DFT results

compound & symmetry & method & atomic volume [A^3/atom] & lab value \\
\hline
GdCu$_{2}$ & P6/mmm, #191 & PBE & 19 & - \\
Mn2B & P6222 & r2SCAN & 9 & Mn2B (I4/mcm): volume 9.29 Å³/atom (diffraction) \\
Fe$_{6}$NiRh & P4/mmm, #123 & r2SCAN & 12 & - \\
Li$_{3}$Tc$_{3}$Ir$_{4}$Ag$_{2}$ & P$\bar{6}$m2, #187 & r2SCAN & 14 & - \\
Rb$_{4}$Fe$_{2}$O$_{3}$ & C2/m, #12 & r2SCAN & 24 & - \\
wulfenite (PbMoO$_{4}$) & - & HSE06+D3 & 15 & volume 14.88 Å³/atom (diffraction) \\
intermetallic CeFe8Ni4 & I4/mmm & r2SCAN & 13 & - \\
GdMgCu$_{2}$ & Fm$\bar{3}$m, #225 & r2SCAN & 18 & - \\
NaCu6As2Se & Cm & r2SCAN & 17 & - \\
Tb$_{6}$OsIr & Amm2, #38 & r2SCAN & 27 & - \\
Cs2O3(ClO4) & Imm2 & r2SCAN & 19 & - \\
LaPS & Pnma, #62 & r2SCAN & 23 & - \\